DFT results

Ba₂RbSbO in P4/mmm by MS1 -> cell volume per atom 32.6 Å^3/atom
AlV₂C in R3̄m by r²SCAN -> cell volume per atom 12.1 Å^3/atom
ordered Ge₀.₄₃₇₅Si₀.₅₆₂₅ in P3m1 by GFN1-xTB (tight binding) -> cell volume per atom 23.0 Å^3/atom
AlIn₄P₃Sb₂ in Imm2, at 4 GPa by PBEsol -> cell volume per atom 26.1 Å^3/atom
HfCu in P4/nmm by MACE-MPA-0 (machine-learned potential) -> cell volume per atom 16.8 Å^3/atom
GaSr₂BaO in P4/mmm by PBEsol -> cell volume per atom 27.5 Å^3/atom
MgCd2ZnSe4 in R3m by r²SCAN -> cell volume per atom 26.6 Å^3/atom
MoHfGe in Pnma, +1.5% biaxial strain in the (100) plane by HSE06 -> cell volume per atom 17.3 Å^3/atom
ScYSi₂ in Amm2 by r2SCAN+SOC -> cell volume per atom 20.0 Å^3/atom
In₄AlP₄Bi in Imm2 by HSE12s -> cell volume per atom 26.5 Å^3/atom
YZr3N4 in Cmmm by PBEsol -> cell volume per atom 12.3 Å^3/atom
AlAu₂Cd in P4/mmm by r²SCAN -> cell volume per atom 17.7 Å^3/atom
Ga2AlN2P in P3m1, +1% biaxial strain in the (11-20) plane by PET-OMAD-S (machine-learned potential) -> cell volume per atom 13.8 Å^3/atom
Sn3S2Se4 in P3m1, +1% uniaxial strain along [0001] by rVV10 -> cell volume per atom 26.1 Å^3/atom
ordered Mg₀.₅Zn₀.₅O in Cmmm, at 1.5 GPa by rigid-ion Morse (force field) -> cell volume per atom 12.2 Å^3/atom
Sn₅SSe₃Te in I4mm by r2SCAN+SOC -> cell volume per atom 28.4 Å^3/atom
GaInAuCa in C2/m, at 4.5 GPa by HSE06 -> cell volume per atom 20.6 Å^3/atom
SnGe₂SiO₈ in Immm by LDA -> cell volume per atom 9.4 Å^3/atom
In₂Mg₆Ba in P4/mmm by PET-OMat-S (machine-learned potential) -> cell volume per atom 27.0 Å^3/atom
AuRb₃Cl₂ in I4/mmm by r²SCAN -> cell volume per atom 38.1 Å^3/atom
Zn₅CdTe₆ in P4̄m2 by PBEsol -> cell volume per atom 28.9 Å^3/atom
Zn₃Al in R3̄m, +1.5% biaxial strain in the (0001) plane by HSE06 -> cell volume per atom 16.1 Å^3/atom
CuPt₂W in P4/mmm by SevenNet-l3i5 (machine-learned potential) (remark: doubtful: it relaxed to a cell whose proportions differ from the given one's by over 8%) -> cell volume per atom 14.8 Å^3/atom
Nb₅Ti₂ in R3̄m by MACE-MPA-0 (machine-learned potential) -> cell volume per atom 17.9 Å^3/atom
BiBa₂K₂Sb in P4̄m2, 2 + 2 superlattice by PET-MAD-S 1.6 (machine-learned potential) -> cell volume per atom 47.6 Å^3/atom
Pt₅Mo in P2/m by EAM (force field) -> cell volume per atom 15.2 Å^3/atom
Al₂GaN₃ in I4̄m2, at 1.5 GPa by PBEsol -> cell volume per atom 10.7 Å^3/atom
Ga₇As₄Sb₃ in R3m, at 8 GPa by HISS -> cell volume per atom 22.7 Å^3/atom
MgCdSe2 in I-42d by BEEF-vdW -> cell volume per atom 28.8 Å^3/atom
SnHgAgCuS₄ in I4̄, +1.5% biaxial strain in the (001) plane by PBEsol -> cell volume per atom 22.4 Å^3/atom
alpha′-InAg₃ in Pm3̄m, -1% uniaxial strain along [111] by WC (remark: doubtful: the k-mesh, or the interpolation on it, may be too coarse) -> cell volume per atom 18.0 Å^3/atom [experiment: unstrained InAg3 (Pm-3m): volume 17.79 Å³/atom (diffraction)]
AlYLaIn in F4̄3m by HSE06 -> cell volume per atom 27.1 Å^3/atom